crystal  symmetry  case  measured  method  result
orthorhombic ZnMg2O3  Immm  -  -  GW (G₀W₀@PBEsol)  theoretical lowest direct bandgap 5.173 eV
HfGe2SiO8  Pmmm  +1.5% uniaxial strain along [001]  -  PBEsol  cell parameter a 2.901 angstrom; unit-cell edge length b 6.395 angstrom; c-axis length 6.484 angstrom; D_calc 6.624 g/cm^3; mean nearest-neighbour (NN) spacing 1.882 angstrom; shortest center-to-vertex distance in the O coordination polyhedron 1.839 angstrom
Ga2O3  Ia-3  -  Ga2O3 (C2/m): formation enthalpy = -1080 kJ/mol (298 K)  MACE-MPA-0 (machine-learned potential)  formation enthalpy -2.0 eV/atom
hexagonal Sn2CGe  P63mc  -  -  PET-OMat-S (machine-learned potential)  bulk modulus B 62 GPa
tetragonal manganese(II) chromite (MnCr2O4)  I41md  -  MnCr2O4 (Fd-3m): band gap = 2.5 eV (single crystal, 10 K, optical conductivity onset from reflectivity)  HSEsol  theoretical energy band gap 3.8 eV
tetragonal ZrHfGe2O8  I-4  -  -  optB88-vdW  theoretical lowest direct bandgap 3.762 eV
Ti2InN  P63/mmc  -  -  LDA  atomic volume 14 A^3/atom
hexagonal MoTaS4  P-6m2  with the lattice vectors of TaMoSe4  -  rev-vdW-DF2  density of states N(E) averaged over approximately E_F ± 0.2 eV 0.422 states/eV per atom